{"formula": "K6Fe2O5", "sg": "Cm", "xc": "HSE06", "theoretical direct gap Eg,dir [eV]": 2.945, "highest spin moment of any atom [μ_B]": 3.562}
{"formula": "C20H28Br2O4", "sg": "P21/c, no. 14", "xc": "HSE06+D3(BJ)", "remark": "doubtful: the cell isn't fully relaxed", "theoretical direct gap Eg,dir [eV]": 5.022}
{"formula": "NaLaHf2O6", "sg": "P4/mmm", "xc": "AM05", "theoretical direct gap Eg,dir [eV]": 3.723}
{"formula": "lutetium aluminum telluride (Lu3AlTe6)", "sg": "R-3, no. 148", "xc": "PBEsol", "theoretical direct gap Eg,dir [eV]": 1.055}
{"formula": "Mg2Cd8S6TeSe3", "sg": "Pm, no. 6", "case": "pressure: 6 GPa", "xc": "GW (G₀W₀@r2SCAN)", "theoretical direct gap Eg,dir [eV]": 2.241}
{"formula": "copper gallium scandium oxide (Cu2GaScO4)", "sg": "P-3m1, no. 164", "xc": "GW (G₀W₀@PBE)", "theoretical direct gap Eg,dir [eV]": 2.860}
{"formula": "Li2SiTeO6", "sg": "R3", "xc": "HSE06", "theoretical direct gap Eg,dir [eV]": 5.959, "harmonic mean of the directional hole effective masses [m_0]": 3.042, "G_Hill [GPa]": 42.02, "polycrystalline Young's modulus (Hill) [GPa]": 109.7, "elastic stiffness constant C11 [GPa]": 326.7, "elastic stiffness constant C12 [GPa]": 116.7}
{"formula": "zinc aluminate", "sg": "P-42m, no. 111", "case": "at the lattice parameters of CdAl2O4", "xc": "QSGW", "theoretical direct gap Eg,dir [eV]": 6.477}
{"formula": "TlInF2", "sg": "Amm2", "xc": "PBEsol", "theoretical direct gap Eg,dir [eV]": 0.884}
{"formula": "3R-YCuO2", "case": "+1.2% biaxial strain parallel to (10-10)", "xc": "GW (G₀W₀@PBE)", "theoretical direct gap Eg,dir [eV]": 3.870}
{"formula": "antimony chloride oxide", "sg": "P4/nmm, no. 129", "xc": "r2SCAN+D4", "theoretical direct gap Eg,dir [eV]": 3.162}
{"formula": "barium metaniobate", "sg": "Pmma, no. 51", "case": "+1.2% biaxial strain parallel to (001)", "experiment": "unstrained BaNb2O6 (C2221): band gap = 3.77 eV (powder, diffuse reflectance)", "xc": "LDA", "theoretical direct gap Eg,dir [eV]": 2.389}
{"formula": "α-diarsenic tritelluride", "sg": "C2/m, no. 12", "case": "sheared by +4.5% between the [001] and [010] axes", "experiment": "unstrained As2Te3 (C2/m): band gap = 1.0 eV (298 K)", "xc": "HSE06+D3(BJ)", "theoretical direct gap Eg,dir [eV]": 0.766}
{"formula": "BePb3S4", "sg": "I-42m", "xc": "HSE06", "theoretical direct gap Eg,dir [eV]": 0.872, "harmonic mean of the directional hole effective masses [m_0]": 0.464}
{"formula": "sodium lithium calcium iodide (NaLiCa2I6)", "sg": "R3, no. 146", "xc": "mBJ", "theoretical direct gap Eg,dir [eV]": 4.903}
{"formula": "C6H4F4Br2P2", "sg": "P-1, no. 2", "xc": "RS-DDH", "theoretical direct gap Eg,dir [eV]": 5.258}
{"formula": "YZrNO2", "sg": "I212121, no. 24", "xc": "HSE06", "theoretical direct gap Eg,dir [eV]": 4.035, "harmonic mean of the directional hole effective masses [m_0]": 0.992}
{"formula": "cesium potassium indium fluoride (Cs2KInF6)", "sg": "Fm-3m, no. 225", "case": "at the lattice parameters of Cs2KNiF6", "xc": "LDA+U", "theoretical direct gap Eg,dir [eV]": 6.144}
{"formula": "C2BrNO", "sg": "P-1, no. 2", "case": "at the lattice parameters of C2ClNO", "xc": "HSE06+D3", "theoretical direct gap Eg,dir [eV]": 4.308}
{"formula": "Y6WO12", "sg": "R-3", "xc": "mBJ", "theoretical direct gap Eg,dir [eV]": 4.071}
{"formula": "chalcopyrite AgAlSe2", "sg": "I-42d", "case": "-1.6% uniaxial strain along [110]", "experiment": "unstrained AgAlSe2 (I-42d): band gap = 2.5 eV", "xc": "r2SCAN0", "theoretical direct gap Eg,dir [eV]": 3.295, "optical transition energy (median) [eV]": 7.599}
{"formula": "Ba2SrCaS4", "sg": "P2/m", "xc": "PBEsol", "theoretical direct gap Eg,dir [eV]": 2.009}
{"formula": "C10H8N2", "sg": "P21/c", "case": "at 3 GPa", "xc": "rVV10", "theoretical direct gap Eg,dir [eV]": 2.771}
{"formula": "Cs2NaSbO4", "sg": "I-4, no. 82", "case": "pressure: 0.5 GPa", "xc": "HSE06", "theoretical direct gap Eg,dir [eV]": 4.544}
{"formula": "c-titanium disulphide", "case": "-2.4% [001] uniaxial strain", "xc": "HSE06", "theoretical direct gap Eg,dir [eV]": 0.179}
{"formula": "C8H6Te2", "sg": "P21/c, no. 14", "xc": "r2SCAN+D4", "theoretical direct gap Eg,dir [eV]": 2.166}
{"formula": "RbLiH2Br2Cl2", "sg": "C2", "xc": "WC", "theoretical direct gap Eg,dir [eV]": 4.538}
{"formula": "WMoS3Se", "case": "isolated sheet, in-plane uniaxial ε = -1%, ⊥ shortest lattice translation", "xc": "mTASK", "theoretical direct gap Eg,dir [eV]": 1.946}
{"formula": "C4H9NO4Se", "sg": "Pc, no. 7", "xc": "HISS", "theoretical direct gap Eg,dir [eV]": 5.928, "harmonic mean of the directional hole effective masses [m_0]": 2.488}
{"formula": "In4AsPSb2", "sg": "I-4, no. 82", "case": "sheared by +2.25% between the [001] and [110] axes", "xc": "LAK", "theoretical direct gap Eg,dir [eV]": 0.533}
{"formula": "HfZrSe2Te2", "sg": "Cm, no. 8", "xc": "HSE06+D3(BJ)", "remark": "doubtful", "theoretical direct gap Eg,dir [eV]": 0.247}
{"formula": "barium tin oxide (Ba6SnO8)", "sg": "Fm-3m, no. 225", "xc": "SCAN0", "theoretical direct gap Eg,dir [eV]": 3.684}